First-principles data

crystal & symmetry & system & theory & remark & theoretical bandgap energy [eV] & observed \\
\hline
Ba2ZrTiO6 & P4mm & - & PBEsol+U & - & 2.48 & Ba2ZrTiO6 (alloy, Pm-3m): band gap = 3.3 eV (diffuse reflectance) \\
CdO & Fm-3m & - & hybrid DFT (HSE06) & doubtful: the step to a band edge, which was taken from another method's bands, may not hold here & 0.78 & optical gap = 2.29 eV (polycrystal, direct, Burstein-shifted, electron concentration 0.9 to 1.6e20 cm-3, photocurrent quantum yield spectra) \\
HgSbAsO6 & P312 & - & hybrid DFT (HSE06) & - & 1.89 & - \\
NaBiS2(11-20) slab & R-3m & 16.3 Å film & DFT (PBE) & - & 1.59 & NaBiS2 (alloy, Fm-3m): band gap = 1.4 eV (nanostructure, optical absorption) \\